{"formula": "SiSe2", "sg": "Ibam", "xc": "PBE+D3", "average volume per atom [Å3/atom]": 27.9, "measured": "volume = 28.28 Å³/atom (diffraction)"}
{"formula": "CdO", "sg": "Fm-3m", "xc": "PET-OMat-S (machine-learned potential)", "average volume per atom [Å3/atom]": 13.7, "measured": "volume = 12.94 Å³/atom (diffraction)"}
{"formula": "CuPd3", "sg": "Pm-3m", "xc": "DFT-PBE", "average volume per atom [Å3/atom]": 14.5}
{"formula": "MgGeTi2O6", "sg": "R3", "xc": "DFT-PBE", "average volume per atom [Å3/atom]": 11.3}